YGaN2 (P-4m2) by DFT (PBEsol) -> formation energy from the elements -0.91 eV/atom
Ta$_{2}$ScLaO$_{8}$ (#5), (100) in-plane biaxial strain of -2% by DFT (r2SCAN) -> calculated E$_{g}$ (direct) 4.268 eV
GaAl2PAs2 (P3m1), -1.2% biaxial strain in the (0001) plane by PET-OMat-S (machine-learned potential) -> strain-induced change in total energy 3.391 meV atom⁻¹, average in-plane stress (tensile positive) -2.004 GPa
BaSiF6 (Fm-3m) by PET-MAD-S 1.6 (machine-learned potential) -> lowest q = 0 optical phonon frequency ν$_{opt}$ (minus sign if imaginary) -48.50 cm⁻¹
SnCaS$_{2}$ (#123) by RPA@r²SCAN -> formation energy from the elements -1.49 eV/atom
Al$_{2}$Cu$_{2}$NiIrTi$_{2}$ (#115) by PET-OMat-S (machine-learned potential) -> formation energy from the elements -0.57 eV/atom
ordered MgSe$_{0.5}$Te$_{0.5}$ (#160) by PBEsol on HSE06 bands with spin–orbit coupling -> hole mobility in the ab plane at 300 K 53.78 cm²/(V s), c-axis hole mobility at 300 K 2.338 cm²/(V s), average μ$_{h}$ in the strain plane at 300 K 53.78 cm²/(V s), hole mobility perpendicular to the strained plane at 300 K 2.338 cm²/(V s)
magnesium silicon nitride (#160), in the unit cell of MgGeN$_{2}$ by rev-vdW-DF2 -> calculated E$_{g}$ (direct) 1.187 eV; vs lab value: MgSiN2 (Pna21): smallest direct gap = 6.35 eV (film, optical transmittance)
Pb$_{2}$Ba$_{2}$SbSe$_{2}$Br (#139) by hybrid DFT (HSE06) -> hole effective mass (harmonic mean over directions) 0.382 mₑ, Γ-point frequency of the computational cell's topmost phonon branch 148.5 cm⁻¹
Ge$_{3}$P$_{4}$ (#227) by hybrid DFT (HSE06) -> calculated E$_{gap}$ 0.00 eV
Cu$_{4}$K$_{4}$SeS$_{3}$ (#44), (010) in-plane biaxial strain of +1.2% by DD-RSH-CAM -> calculated E$_{g}$ (direct) 2.090 eV
pseudobrookite-type TiSc$_{2}$O$_{5}$ by hybrid DFT (HSE06) -> calculated E$_{gap}$ 4.92 eV
AlIn$_{5}$As$_{6}$ (#146) by DFT (r2SCAN) -> average volume per atom 27.4 Å³ per atom
InIrNbLi (#216) by hybrid DFT (HSE06) -> calculated E$_{g}$ (direct) 1.622 eV
4H-tin(IV) sulfide, ε_[11-20] = -2.4%, uniaxial by HSE06+D3(BJ) -> calculated E$_{g}$ (direct) 2.409 eV; vs lab value: unstrained SnS2 (CdI2 type (C6), P-3m1): smallest direct gap = 2.88 eV (direct transition, optical absorption)
Zn$_{4}$PdNi$_{3}$As$_{4}$ (#215) by PBEsol+DMFT -> largest local d moment surviving at long times in the paramagnet 0.030 μB, max. instantaneous d moment 0.949 μB, quasi-particle mass in units of the bare band mass 1.135
RbLiZnF6 (P312) by PET-MAD-S 1.6 (machine-learned potential) -> C$_{44}$ 13.82 GPa, Poisson's ratio from the Hill-averaged bulk and shear moduli 0.309, longitudinal sound velocity v$_{l}$ (polycrystalline) 3.640 km s⁻¹, polycrystalline shear wave velocity 1.914 km s⁻¹, elastic Debye temperature θ$_{D}$ 254.8 K
Pt$_{2}$Ir$_{3}$Gd (#65) by hybrid DFT (HSE06) -> mean density of states in a window of roughly ±0.4 eV centred on E$_{F}$ 0.548 states/eV per atom, spin polarization around the Fermi energy 2.56 %, highest spin moment of any atom 7.070 μB
CaMoO4 (P2/c) by DFT (PBEsol) (remark: doubtful: it relaxed to a cell whose proportions differ from the given one's by over 8%) -> lowest q = 0 optical phonon frequency ν$_{opt}$ (minus sign if imaginary) 64.35 cm⁻¹, average high-frequency dielectric constant 4.263, direction-averaged n(0) 2.065; vs lab value: CaMoO4 (powellite, tetragonal, I41/a): refractive index = 1.974 (at 589 nm)
Al$_{3}$CaGe (#8) by PET-OMat-S (machine-learned potential) (remark: doubtful) -> bulk modulus 56 GPa
PbNi$_{3}$ (#221), in the unit cell of Pt$_{3}$Pb by HISS (remark: without LO-TO splitting) -> maximum zone-center phonon frequency (no LO-TO splitting) 133 cm⁻¹
InTi$_{2}$Hf (#47) by hybrid DFT (HSE06) -> calculated E$_{gap}$ 0.00 eV
cubic perovskite NbBaO$_{3}$, P = 10 GPa by DFT (PBEsol) -> Poisson's ratio from the Hill-averaged bulk and shear moduli 0.297, longitudinal sound velocity v$_{l}$ (polycrystalline) 7.267 km s⁻¹, polycrystalline shear wave velocity 3.908 km s⁻¹, elastic Debye temperature θ$_{D}$ 553.4 K
EuNi2Si2 (I4/mmm) by DFT (r2SCAN) -> average volume per atom 15.6 Å³ per atom